Simulation summary

r²SCAN run on trilithium hexafluoroaluminate (R3) finished: V/N = 9.2 Å3/atom
PBEsol run on intermetallic K3TiPt2 (P-3m1) finished: V/N = 38.0 Å3/atom
r2SCAN+rVV10 run on MoO3·H2O (Ama2) finished: V/N = 10.8 Å3/atom
r²SCAN run on SrAuN (F-43m) finished: V/N = 19.0 Å3/atom
r²SCAN run on Li2SnGe (lithium tin germanide) (I4/mmm) finished: V/N = 18.1 Å3/atom
r²SCAN run on ScMoB3 (scandium molybdenum boride) (Cmcm) finished: V/N = 9.9 Å3/atom
r2SCAN+rVV10 run on SrZrN2 (strontium zirconium nitride) (P6_3mc), spin-restricted finished: V/N = 14.6 Å3/atom
r²SCAN run on tantalum dioxide (P2_1/c) finished: V/N = 11.7 Å3/atom; vs observed: TaO2 (I41/a): volume 11.31 Å³/atom (diffraction)
r²SCAN run on Ba2MoO5 (Pna21) finished: V/N = 15.5 Å3/atom
r²SCAN run on ZrTiN (zirconium titanium nitride) (Pmn2_1) finished: V/N = 14.2 Å3/atom
r2SCAN+D4 run on Al2GeSe3Br2 (P-3m1) finished: V/N = 26.8 Å3/atom
r²SCAN run on BaTiB2O6 (Cm) finished: V/N = 13.0 Å3/atom; vs observed: BaTiB2O6 (R-3): volume 11.92 Å³/atom (diffraction)